Simulation summary

| Crystal | Symmetry | Case | Theory | Remark | Highest Γ-point phonon frequency [cm-1] | expt. |
|---|---|---|---|---|---|---|
| Ba4SiGeO8 | Pmn2_1 | at a pressure of 16 GPa | rigid-ion Morse (force field) | without LO-TO splitting | 1008 | - |
| Ti6RhNi | Pm-3 | - | HSE | without LO-TO splitting | 300 | - |
| LuSbO4 | I41/a | - | r²SCAN | doubtful: two programs disagree under PBEsol; without LO-TO splitting | 740 | - |
| 2H-BaNiO3 | P63/mmc | - | r²SCAN | without LO-TO splitting | 648 | - |
| HfSi4C5 | P3m1 | - | r²SCAN | without LO-TO splitting | 907 | - |
| InB4P4Sb | I-4 | - | PET-OMat-S (machine-learned potential) | without LO-TO splitting | 689 | - |
| mercury gallium selenide | P-42m | - | GGA-PBEsol | without LO-TO splitting | 260 | - |
| MgTlF3 | Pm-3m | at 2 GPa | GGA-PBEsol | without LO-TO splitting | 418 | - |
| In7P6As | R3m | - | GGA-PBEsol | without LO-TO splitting | 329 | - |
| In7NP6 | I-4m2 | - | r²SCAN | without LO-TO splitting | 402 | - |
| MnIn | P6/mmm | - | HSE | without LO-TO splitting | 231 | - |
| Hf2TaIrO8 | Cmm2 | - | GGA-PBEsol | without LO-TO splitting | 804 | - |
| A15 Ta3Au | Pm-3n | ε_biax = -0.5% in the (001) plane | r²SCAN | without LO-TO splitting | 225 | - |
| Ba3SiS4O | R3m | cell parameters taken from Ba3GeS4O | GGA-PBEsol | without LO-TO splitting | 850 | - |
| SrCd2O3 | Immm | - | GGA-PBEsol | without LO-TO splitting | 553 | - |
| HOF | P2_12_12_1 | at a pressure of 2 GPa | rVV10 | without LO-TO splitting | 3231 | - |
| ordered BaSe0.25Te0.75 | Pmmm | ε_biax = -2.4% in the (001) plane | r²SCAN+D4 | without LO-TO splitting | 130 | - |
| Ag2CdSiSe4 | I-42m | +0.5% strain applied along the [001] axis | HSE | without LO-TO splitting | 418 | - |
| SrCO3 | Imm2 | - | GGA-PBEsol | without LO-TO splitting | 1444 | SrCO3 (Pnma): highest zone-centre phonon 1546 cm⁻¹ (298 K, Raman spectroscopy) |
| SrMgIn2Al | I-4m2 | - | GGA-PBEsol | without LO-TO splitting | 235 | - |
| alpha-PbO2-type tin dioxide | Pbcn | strained +1.8% in shear between [010] and [100] | GGA-PBEsol | without LO-TO splitting | 714 | unstrained SnO2 (rutile, P42/mnm): highest zone-centre phonon 776 cm⁻¹ (B2g Raman) |
| ZnGa2SnN4 | I-4 | - | GGA-PBEsol | without LO-TO splitting | 652 | - |
| Cu2ZnPbSe4 | I-4 | at a pressure of 6 GPa | r²SCAN | without LO-TO splitting | 239 | - |
| In4GaAs3Sb2 | R3m | - | N12 | without LO-TO splitting | 218 | - |